With HSE, we obtain for Zn2Ge2AsP3 (C2) a volume of 20.7 Å³ per atom.

With HSE, we obtain for LaY(BO3)2 (Pmn21) a volume of 11.5 Å³ per atom.

Calculations on OsInGa2 (P-421m) with r2SCAN+rVV10 yield a volume of 19.3 Å³ per atom.

With r²SCAN, we obtain for Mg4Ti5N9 (C2/m) a volume of 9.7 Å³ per atom.

Calculations on rock-salt MnSe with r²SCAN yield a volume of 19.9 Å³ per atom. Measurements on MnSe (Fm-3m) find a volume of 20.66 Å³/atom (diffraction).

Calculations on TiNbO4 (I41md) with r²SCAN yield a volume of 11.2 Å³ per atom.

Calculations on Y2TeSe2 (Immm) with HSE06+D3 yield a volume of 30.2 Å³ per atom.

Calculations on ReCu5AgBe3 (P4mm) with r²SCAN yield a volume of 11.3 Å³ per atom.

With r²SCAN, we obtain for LaSm2Th4N7 (P1) a volume of 17.1 Å³ per atom.

Calculations on Y2Sc4O9 (P63cm) with r²SCAN yield a volume of 12.9 Å³ per atom.

Calculations on KAgSe (Cmcm) with r2SCAN+rVV10 yield a volume of 28.2 Å³ per atom. In the lab, KAgSe (P4/nmm) shows a volume of 25.84 Å³/atom (diffraction).

With r²SCAN, we obtain for TcNi (Pmma) a volume of 12.2 Å³ per atom.

Calculations on HgZn3Se4 (Pmn21) with r2SCAN+rVV10 yield a volume of 23.9 Å³ per atom.

With r²SCAN, we obtain for LiGaTi2O6 (C2/m) a volume of 11.1 Å³ per atom.

Calculations on Li2Ti5Mo3O20 (Pnc2) with r2SCANh yield a volume of 10.5 Å³ per atom.

Calculations on LiBeP (P63mc) with r²SCAN yield a volume of 12.0 Å³ per atom. When LiBeP (P4/nmm) is measured, the volume is 13.15 Å³/atom (diffraction).

Calculations on Ca9In3O2 (P-3m1) with r²SCAN yield a volume of 25.7 Å³ per atom.

Calculations on Mn17Fe13O40 (P-1) with r2SCAN+U yield a volume of 11.1 Å³ per atom.

With r2SCAN+rVV10, we obtain for Ba3Se4 (C2/m) a volume of 35.5 Å³ per atom.

Calculations on B2CN (Pmma) with r²SCAN yield a volume of 6.3 Å³ per atom.

With r2SCAN+rVV10, we obtain for RaSr2PbTe4 (Cmmm) a volume of 38.8 Å³ per atom.

Calculations on Ca2C12HF (P-6m2) with r²SCAN yield a volume of 10.2 Å³ per atom.

With r²SCAN, we obtain for LiBe2AlS4 (I-42m) a volume of 16.8 Å³ per atom.

Calculations on CsZnScS3 (R3m) with r2SCAN+rVV10 yield a volume of 23.5 Å³ per atom.

With r²SCAN, we obtain for brookite TiO2 (Pbca) a volume of 10.7 Å³ per atom. When it is measured, the volume is 10.72 Å³/atom (diffraction).

Calculations on GdTiNbO6 (Pna21) with r²SCAN yield a volume of 11.9 Å³ per atom.

With r²SCAN, we obtain for L21 Rh2MnGe a volume of 13.8 Å³ per atom.

With r²SCAN, we obtain for Bi24V2O41 (P222) a volume of 16.2 Å³ per atom.

Calculations on KMg4(PO4)3 (Pnnm) with r²SCAN yield a volume of 12.0 Å³ per atom.

Calculations on In3AsP2 (Imm2) with r2SCANh yield a volume of 26.4 Å³ per atom.

With r²SCAN, we obtain for HfZr5N8 (P21/m) a volume of 12.4 Å³ per atom.

With r2SCAN+rVV10, we obtain for In4S5 (P-3m1) a volume of 24.6 Å³ per atom.